indium vanadate (InVO4) in No. 63; r2SCAN+rVV10; heat of formation -2.31 eV atom⁻¹
PtGa2S4 in C2/m; rVV10 (remark: doubtful: a missing or small moment may come from starting with too little spin, or none); calculated band-gap energy 0.00 eV
Rh5Ni in No. 123, uniaxial [001] strain of -1%; MACE-MPA-0 (machine-learned potential); volume 13.7 Å³/atom
Ge3C in P-6m2; WC (remark: doubtful: it includes the strain energy of another functional's geometry); heat of formation 0.59 eV atom⁻¹
rock-salt scandium monosulfide in No. 225, uniaxial [001] strain of -2.25%; HSE06; calculated band-gap energy 0.00 eV [lab value: unstrained ScS (Fm-3m): band gap = 0 eV (a metal, no gap)]
NaSbSe2 in No. 166, ε_biax = -0.75% in the (11-20) plane; HSE06; min. optical phonon freq. at Γ (imag. as negative) 28.69 cm^-1
CdZn4S5 in No. 160; RS-DDH; calculated smallest direct gap 2.943 eV [lab value: CdZn4S5 (alloy, F-43m): band gap = 3.25 eV (film, 190 nm, optical absorption)]
SrCaS6 in No. 81; PBEsol; volume 20.3 Å³/atom